Relaxed structures from a DFT study of BP (F-43m) with Si on 6.25% of the P sites (2.7×10²¹ cm⁻³); periodic array of neutral dopants, at the undoped r2SCAN lattice

They can include metastable forms, forms that only their symmetry keeps from distorting, and reference structures, such as a clean host or a free molecule. Many lattices were held, and may come from another functional.

A doped cell (B16SiP15), relaxed in r2SCAN on the undoped crystal's lattice:
{"group": "I-43m", "cell": {"a": 9.072}, "sites": [["B", "8c", 0.1282, 0.1282, 0.8718], ["B", "24g", 0.1243, 0.1243, 0.375], ["P", "6b", 0, 0, 0.5], ["P", "24g", 0.0007, 0.2502, 0.7498], ["Si", "2a", 0, 0, 0]]}
